[PBE+D3(BJ)] hexagonal PtSSe [P63mc]: configurational energy relative to the ordered P3m1 structure containing 25% unlike pairs = -2.833 meV atom⁻¹
[PET-OMAD-S (machine-learned potential)] tetragonal SeSn3Te2 [I4/mmm]: average volume per atom = 29.5 Å³ per atom
[DFT (PBEsol)] cubic BaO3Ti, ε_biax = -0.8% in the (001) plane: computed direct band gap = 1.880 eV [expt.: unstrained BaO3Ti (Pm-3m): band gap 3.41 eV (thermal gap from high-temperature equilibrium conductivity (above 600 C), conductivity minimum vs PO2)]
[DFT-LDA] Zn2PCl [P3m1], -3.6% biaxial strain in the (0001) plane: computed band-gap energy = 0.00 eV
[DFT-LDA] rhombohedral SbScSe2Te [R3m], +2.25% strain along the [1-100] axis, no transverse cell relaxation: hole effective mass mh* harmonically averaged over directions = 0.351 m₀, E(ε) − E(0) = 3.609 meV atom⁻¹, uniaxial stress (tension positive) = 1.950 GPa
[DFT (PBEsol)] HfTi3O8 [C2/m], +4.5% biaxial strain in the (100) plane: a-axis length = 8.769 Å, cell parameter along the b axis = 6.299 Å, cell length c = 4.863 Å, ρ = 5.565 g/cm³, mean NN distance = 1.992 Å, shortest Ti–neighbor distance in the first coordination shell = 1.973 Å
[DFT (PBE)] tetragonal KNbO3, ε_biax = -0.8% in the (001) plane: computed band-gap energy = 1.61 eV
[PET-OMat-S (machine-learned potential)] In2STe2, freestanding sheet: formation energy per atom = -0.27 eV atom⁻¹
[PET-OMat-S (machine-learned potential)] trigonal Cu2InO4Sc [P-3m1], ε_biax = +0.75% in the (11-20) plane: average volume per atom = 13.7 Å³ per atom
[DFT (PBE)] tetragonal BaP2Pd2 [P4/mmm], under 0.5 GPa pressure (remark: without LO-TO splitting): highest Γ-point phonon frequency = 327 cm^-1
[MACE-MPA-0+D3(BJ) (machine-learned potential)] LiZnBiS4 [I-4], at 0.5 GPa (remark: doubtful: it relaxed to a cell whose proportions differ from the given one's by over 8%): Hill-averaged shear modulus GH = 14.26 GPa, Hill-averaged Young's modulus = 38.38 GPa, elastic stiffness coefficient c11 = 45.82 GPa, elastic stiffness coefficient c12 = 34.75 GPa, elastic stiffness coefficient c13 = 39.23 GPa, elastic stiffness coefficient c33 = 66.67 GPa
[SevenNet-0 (machine-learned potential)] orthorhombic O3ScY [Pnma]: average volume per atom = 12.6 Å³ per atom
[DFT (PBE)] hexagonal GaP3Sc2 [P-6m2] (remark: doubtful: it includes the strain energy of another functional's geometry): formation energy per atom = -0.81 eV atom⁻¹
[DFT-LDA] orthorhombic GeLi6Pd6SnZn2 [Fmm2]: density of electronic states g(E) within roughly 0.4 eV on either side of the Fermi level = 0.393 states/eV per atom
[GW (G0W0 from PBE)] tetragonal AsIn3P2 [I-4m2]: computed band-gap energy = 0.79 eV
[PET-OMAD-S (machine-learned potential)] cubic HfW [Pm-3m], ε_biax = +2.4% in the (110) plane: E(ε) − E(0) = 10.10 meV atom⁻¹, mean in-plane stress (negative in compression) = 3.719 GPa
[MACE-MPA-0 (machine-learned potential)] monoclinic B7CCrV [Pm], ε_biax = +0.75% in the (001) plane: average volume per atom = 7.6 Å³ per atom
[DFT (PBE)] Pb2MoO5 [C2/m]: hole effective mass mh* harmonically averaged over directions = 2.260 m₀
[DFT (PBE)] γ-Ge3N4 [Fd-3m]: average electron effective mass = 0.18 m₀
[DFT (PBEsol)] ZrW2TiSi4 [Pm]: average volume per atom = 14.8 Å³ per atom
[DFT-LDA] rhombohedral GeNi4Si3 [R3]: average volume per atom = 11.3 Å³ per atom
[revTPSS] rosiaite-type O6PbSb2: average volume per atom = 14.8 Å³ per atom [expt.: volume 14.54 Å³/atom (diffraction)]
[DFT-LDA] rock-salt TaC [Fm-3m], -0.75% uniaxial strain along [111] (remark: doubtful: it includes the strain energy of another functional's geometry): E(ε) − E(0) = -0.737 meV atom⁻¹
[DFT (PBE)] cubic KO6Te2 [Fd-3m]: bulk modulus B0 = 99 GPa
[HSE06@PBE] cubic antiperovskite Ca3NSb, under uniaxial strain of +2% in the [110] direction: computed band-gap energy = 1.30 eV
[PBE+D3] rhombohedral Pb3Te4Zn [R-3m], under 6 GPa pressure: average volume per atom = 28.6 Å³ per atom
[DFT (PBE)] rhombohedral B6Co12Sm [R-3m]: a-axis length = 9.403 Å, cell length c = 7.418 Å [expt.: a = 9.432 Å (SrNi12B6 type, 298 K)]
[HSE06 hybrid DFT] CrGe2Se3 [Immm]: largest on-site spin moment = 3.828 μ_B
[DFT (PBEsol)] hexagonal AuCs3S [P63/mmc]: average volume per atom = 48.8 Å³ per atom
[DFT (PBE)] orthorhombic CdSSeZn [Pmm2], under uniaxial strain of +0.8% in the [001] direction (remark: without LO-TO splitting): highest Γ-point phonon frequency = 255 cm^-1
[MACE-MPA-0 (machine-learned potential)] orthorhombic Al8AsP7 [Pmm2] (remark: without LO-TO splitting): highest Γ-point phonon frequency = 460 cm^-1
[r²SCAN+rVV10] tetragonal Al4CoIr2Ni [I4mm] (remark: doubtful: it includes the strain energy of another functional's geometry): formation energy per atom = -0.82 eV atom⁻¹